Simulation summary

Q: What does LAK give for brannerite-type CuV2O6 (space group C2/m) (remark: not the ground state; doubtful)?
A: The effective mass of electrons is 2.52 m_0.

Task: estimate the PBE+D3(BJ) result for PbBi6S10 (space group R-3m).
Answer: effective mass of electrons 0.23 m_0

Task: estimate the GLLB-SC result for TiO2(B) (space group C2/m) (+3.6% uniaxial strain along [010]).
Answer: effective mass of electrons 3.18 m_0
In experiments on unstrained TiO2 (anatase, I41/amd), the electron mass is 1 m_e (single crystal).

Task: estimate the DFT (PBE) result for Ba2SnTiO6 (space group P4/mmm).
Answer: effective mass of electrons 0.29 m_0

Task: estimate the DFT (PBEsol) result for NaLaAlTaO6 (space group F-43m) (remark: doubtful).
Answer: effective mass of electrons 1.03 m_0

Task: estimate the PBE+D4 result for ZnCdSeTe (space group Pmm2) (+2% uniaxial strain along [010]).
Answer: effective mass of electrons 0.06 m_0

Q: What does DFT (PBE) give for SnGe3Si2N8 (space group Pm) (+1.5% shear strain between [010] and [001])?
A: The effective mass of electrons is 0.29 m_0.

Q: What does DFT (PBEsol) give for PbZnSSe (space group P3m1) (remark: doubtful)?
A: The effective mass of electrons is 0.36 m_0.

Q: What does vdW-DF-C09 give for WMo3S7Se (space group P3m1) (remark: doubtful)?
A: The effective mass of electrons is 0.65 m_0.

Q: What does PBE+D3 give for 2H-AgGaO2 (space group P63/mmc) (-1.2% biaxial strain in the (0001) plane)?
A: The effective mass of electrons is 0.30 m_0.

Task: estimate the rev-vdW-DF2 result for ordered Sc0.75In0.25N (space group P-43m) (-0.5% biaxial strain in the (111) plane).
Answer: effective mass of electrons 0.32 m_0

Task: estimate the DFT (PBEsol) result for MgZr2O5 (space group Cmcm) (at 5 GPa).
Answer: effective mass of electrons 1.46 m_0

Q: What does r2SCAN meta-GGA give for alpha-Ga2O3 (space group R-3c)?
A: The effective mass of electrons is 0.25 m_0.
When Ga2O3 (alpha (corundum, rhombohedral), R-3c) is measured, the electron mass is 0.297 m_e (film, in the basal plane, infrared ellipsometry).

Q: What does r2SCAN meta-GGA give for Li2CuW2O8 (space group P-1)?
A: The effective mass of electrons is 1.22 m_0.

Q: What does r2SCAN meta-GGA give for Ba2ZrPbO6 (space group P4/mmm)?
A: The effective mass of electrons is 0.21 m_0.

Q: What does revPBE+D3(BJ) give for Sr3CaHF7 (space group Amm2)?
A: The effective mass of electrons is 1.47 m_0.

Task: estimate the GFN1-xTB (tight binding) result for WMoSe4 (space group P-6m2) (+1% biaxial strain in the (0001) plane) (remark: doubtful: it relaxed to a cell whose proportions differ from the given one's by over 8%).
Answer: effective mass of electrons 0.99 m_0

Task: estimate the GLLB-SC result for half-Heusler TiPtGe (space group F-43m) (-0.8% biaxial strain in the (001) plane) (remark: doubtful).
Answer: effective mass of electrons 0.57 m_0

Q: What does DFT (PBE) give for marcasite-type RuAs2 (+0.75% uniaxial strain along [010])?
A: The effective mass of electrons is 0.74 m_0.

Task: estimate the DFT (PBE) result for SnSi2O6 (space group C222) (at 4 GPa).
Answer: effective mass of electrons 0.63 m_0

Q: What does GFN1-xTB (tight binding) give for ordered Ge0.5Si0.5C (space group P-4m2) (-1.5% biaxial strain in the (001) plane)?
A: The effective mass of electrons is 0.38 m_0.

Q: What does r2SCAN+rVV10 give for ordered CdS0.5Se0.5 (space group P-4m2)?
A: The effective mass of electrons is 0.12 m_0.

Q: What does vdW-DF-C09 give for Ti2SnSiO8 (space group Pmmm) (at 8 GPa)?
A: The effective mass of electrons is 0.82 m_0.

Q: What does DFT (PBEsol) give for Na2La2Ti3O10 (space group I4/mmm) (at 4 GPa)?
A: The effective mass of electrons is 0.57 m_0.